Task: estimate the MACE-MPA-0 (machine-learned potential) result for HfAuCu₄ in F4̄3m, No. 216.
Answer: lowest zone-center optical phonon frequency (negative if imaginary) 82.83 cm^-1

Task: estimate the PET-OMAD-S (machine-learned potential) result for MoTa₂NbC₄ in Pmmm, No. 47.
Answer: lowest zone-center optical phonon frequency (negative if imaginary) -72.39 cm^-1

Q: What does GGA-PBEsol give for GeTiO₃ in R3̄, No. 148?
A: The lowest zone-center optical phonon frequency (negative if imaginary) is 95.34 cm^-1.

Task: estimate the HSE result for Y₃Au₂In in P4/mmm, No. 123 ((100) biaxial strain, ε = +1%).
Answer: lowest zone-center optical phonon frequency (negative if imaginary) 44.43 cm^-1

Q: What does PET-OMat-S+D3(BJ) (machine-learned potential) give for Cd₂Cl₃Br in Pmm2, No. 25?
A: The lowest zone-center optical phonon frequency (negative if imaginary) is 37.79 cm^-1.

Q: What does DFT-LDA give for CsSrH₂F in P4/mmm, No. 123?
A: The lowest zone-center optical phonon frequency (negative if imaginary) is 17.99 cm^-1, the average high-frequency dielectric constant is 3.182, the orientationally averaged refractive index in the long-wavelength limit is 1.784 and the Δn (ne − no) is -0.012.

Task: estimate the r²SCAN result for ZrIrZnIn in F-43m (-1% uniaxial strain along [110]) (remark: doubtful: differences from other cells or methods may come from unequal k-meshes, smearings or other settings).
Answer: lowest zone-center optical phonon frequency (negative if imaginary) 96.24 cm^-1

Q: What does GGA-PBEsol give for Si₂Ge₃ in C2/m, No. 12?
A: The lowest zone-center optical phonon frequency (negative if imaginary) is 73.19 cm^-1, the κl,avg (300 K) is 36.08 W m-1 K-1 and the average κL at room temperature (isotopically pure) is 39.53 W m-1 K-1.

Q: What does r2SCAN+rVV10 give for HgCN₂ in P2₁/c, No. 14 (uniaxial [001] strain of +2.4%, laterally clamped)?
A: The lowest zone-center optical phonon frequency (negative if imaginary) is 31.44 cm^-1.

Q: What does r²SCAN give for Mg2ScPd2 in C2/m?
A: The lowest zone-center optical phonon frequency (negative if imaginary) is 83.94 cm^-1.

Task: estimate the PET-OMat-S+D3(BJ) (machine-learned potential) result for LiYCl₄ in C2/m, No. 12 (+1% strain applied along the [010] axis).
Answer: lowest zone-center optical phonon frequency (negative if imaginary) 73.36 cm^-1

Task: estimate the BEEF-vdW result for MnAlGe in I4mm, No. 107 (at the lattice parameters of MnAlSi).
Answer: lowest zone-center optical phonon frequency (negative if imaginary) 257.3 cm^-1

Task: estimate the r²SCAN result for ZnTe in P6₄22, No. 181.
Answer: lowest zone-center optical phonon frequency (negative if imaginary) 52.08 cm^-1

Q: What does HSE give for Ti₂RhPtGa₂ in P6̄m2, No. 187?
A: The lowest zone-center optical phonon frequency (negative if imaginary) is 51.38 cm^-1.

Q: What does PET-OMAD-S (machine-learned potential) give for In₃AuSb₄ in I4̄2m, No. 121?
A: The lowest zone-center optical phonon frequency (negative if imaginary) is 29.65 cm^-1.

Task: estimate the rVV10 result for InAlP₂ in I4̄2d, No. 122 ((001) biaxial strain, ε = +3%).
Answer: lowest zone-center optical phonon frequency (negative if imaginary) 82.67 cm^-1

Task: estimate the SevenNet-0 (machine-learned potential) result for Ni₂Sn in Fd3̄m, No. 227.
Answer: lowest zone-center optical phonon frequency (negative if imaginary) -33.64 cm^-1

Q: What does PET-OMat-S (machine-learned potential) give for CsCuC₂ in P4/mmm, No. 123?
A: The lowest zone-center optical phonon frequency (negative if imaginary) is 28.95 cm^-1.

Task: estimate the MACE-MPA-0 (machine-learned potential) result for Cd₆S₅Se in P3̄m1, No. 164.
Answer: lowest zone-center optical phonon frequency (negative if imaginary) 35.52 cm^-1

Q: What does GGA-PBEsol give for Zr₂As in I4/mmm, No. 139 (P = 8 GPa)?
A: The lowest zone-center optical phonon frequency (negative if imaginary) is 103.5 cm^-1.

Q: What does CHGNet 0.3.0 (machine-learned potential) give for TaMo4 in I4/m?
A: The lowest zone-center optical phonon frequency (negative if imaginary) is 53.83 cm^-1.

Experiment gives unstrained GaS (P63/mmc) a thermal conductivity of 10 W/(m K) (single crystal, in the basal plane, 295 K, steady-state heat flow).
Task: estimate the rev-vdW-DF2 result for beta-GaS in P6₃/mmc, No. 194 (+1.5% strain applied along the [0001] axis).
Answer: lowest zone-center optical phonon frequency (negative if imaginary) 30.00 cm^-1, κl,avg (300 K) 21.28 W m-1 K-1, phonon thermal conductivity κph in the plane normal to c at room temperature 31.23 W m-1 K-1, c-axis phonon thermal conductivity κph at room temperature 1.389 W m-1 K-1 and average κL at room temperature (isotopically pure) 22.75 W m-1 K-1

Task: estimate the GGA-PBEsol result for Cu₃AsSe₃S in R3m, No. 160 (P = 1 GPa).
Answer: lowest zone-center optical phonon frequency (negative if imaginary) 57.55 cm^-1

Q: What does r²SCAN give for LiSi2Sb3 in Imm2?
A: The lowest zone-center optical phonon frequency (negative if imaginary) is 19.50 cm^-1.